Computed values

In the lab, EuF3 (Pnma) shows a = 6.623, b = 7.018, c = 4.396 Å (293 K, X-ray diffraction, on the paper's own axes). Calculations on EuF3 [Pnma] with r²SCANh yield an a-axis length of 6.630 Å, a lattice parameter b of 7.000 Å and a lattice parameter c of 4.366 Å.
Calculations on ZnYCsSe3 [Cmcm] with RPBE yield an enthalpy of formation of -1.40 eV atom⁻¹.
As measured, CuSO4 (Pnma) has a formation enthalpy of -771.4 kJ/mol (orthorhombic). With r²SCAN+D4, we obtain for CuSO4 [Pnma] an enthalpy of formation of -1.25 eV atom⁻¹.
When FeCo2Ge (Fm-3m) is measured, the formation enthalpy is -46 kJ/mol (give or take 0.022, at 298 K, by direct synthesis calorimetry). With r²SCAN+D3, we obtain for Heusler FeCo2Ge [Fm-3m] an enthalpy of formation of -0.23 eV atom⁻¹.
Calculations on Ni3Sn-type Al3La [P6_3/mmc] with rVV10 yield a cell volume per atom of 22.5 Å^3/atom.
With DFT-r2SCAN, we obtain for fcc Pt a μ_spin(Pt) of 0.00 μB.
Experimentally, FeTe2 (Pnnm) has a formation enthalpy of -17.2 kcal/mol (298 K). Calculations on marcasite FeTe2 with revPBE yield an enthalpy of formation of -0.13 eV atom⁻¹.
Experimentally, In2Zn3S6 (P3m1) has a band gap of 2.8 eV (optical absorption). With r²SCANh, we obtain for In2Zn3S6 [P3m1] (at the r2SCAN+rVV10 geometry) a computed smallest direct gap of 0.80 eV.
In experiments on YS (Fm-3m), the shear modulus is 48.88 GPa (NaCl type, polycrystal), the Young's modulus is 125.5 GPa (single crystal, isotropic average of ultrasonic single-crystal elastic constants), the Poisson's ratio is 0.284 (NaCl type, polycrystal), the C11 is 250 GPa and the C12 is 20 GPa. With rev-vdW-DF2, we obtain for rock-salt YS [Fm-3m] a polycrystalline shear modulus G of 45.8 GPa, a polycrystalline elastic modulus E of 119 GPa, an isotropic Poisson ratio ν of 0.301, an elastic constant C11 of 250 GPa, an elastic constant C12 of 25.1 GPa and an elastic constant C13 of 25.1 GPa.
As measured, TlS (I4/mcm) has a formation enthalpy of -52.72 kJ/mol (298 K). Calculations on tetragonal TlS [I4/mcm] with DFT-r2SCAN yield an enthalpy of formation of -0.33 eV atom⁻¹.
Experimentally, Ta2K3AsSe11 (Cc) has a volume of 27.78 Å³/atom (diffraction). Calculations on Ta2K3AsSe11 [Cc] with revTPSS yield a cell volume per atom of 28.7 Å^3/atom.
Experiment gives Fe2O3 (R-3c) a smallest direct gap of 2.58 eV (corundum, photoelectrochemical spectral response). Calculations on alpha-Fe2O3 [R-3c] with r²SCANh yield a computed smallest direct gap of 2.88 eV.
Experimentally, Ta2Mg4O9 (P-3c1) has a volume of 10.82 Å³/atom (diffraction). With r²SCAN+rVV10, we obtain for corundum-type Ta2Mg4O9 [P-3c1] a cell volume per atom of 10.7 Å^3/atom.
Calculations on Al14Ca12O33 [I-4] with B3LYP yield an ω_max(Γ) with LO-TO splitting of 921 cm^-1.
Experiment gives PbCsBr3 (Pnma) a = 8.258 Å (powder XRD, on the paper's own axes). Calculations on orthorhombic PbCsBr3 with revTPSS yield an a-axis length of 8.504 Å, a lattice parameter b of 11.830 Å and a lattice parameter c of 8.164 Å.
Calculations on Mn2BaAs2 [I4/mmm] with revPBE+D3 yield a cell volume per atom of 21.2 Å^3/atom.